Computed values

Calculations on CrNNb [#129] (+1% uniaxial strain along [001]) with MACE-MPA-0 (machine-learned potential) yield a volume of 11 Å³ per atom. Measurements on unstrained CrNNb (P4/nmm) find a volume of 11.36 Å³/atom (diffraction).

With HSE06, we obtain for HfReS₈Sn₂ [#12] a volume of 23 Å³ per atom.

Calculations on CSnV₂ MAX phase with SevenNet-l3i5 (machine-learned potential) yield a volume of 14 Å³ per atom.

With PBEsol, we obtain for AcCuOTe [P4/nmm] a volume of 21 Å³ per atom.

With PET-OMat-S (machine-learned potential), we obtain for GeO₄Pb [#109] a volume of 12 Å³ per atom.

Calculations on Cu₆PtZn [#123] with MACE-MPA-0 (machine-learned potential) yield a volume of 13 Å³ per atom.

Calculations on HgMgS₄Zn₂ [#156] with PET-OMat-S (machine-learned potential) yield a volume of 23 Å³ per atom.

Calculations on Al₃RhS₆ [#148] (+1.6% uniaxial strain along [0001]) with r2SCAN+SOC yield a volume of 18 Å³ per atom.

With PBEsol, we obtain for S₂SeTeZn₄ [#6] (+0.8% uniaxial strain along [100]) a volume of 22 Å³ per atom.

Calculations on Cd₅MgSSe₅ [#146] with PBEsol yield a volume of 27 Å³ per atom.

Calculations on Br₂CaCl₂Li₂ [#65] with PET-MAD-S 1.6 (machine-learned potential) yield a volume of 24 Å³ per atom.

With PBEsol, we obtain for Ni₃PdTl₈ [#221] a volume of 22 Å³ per atom.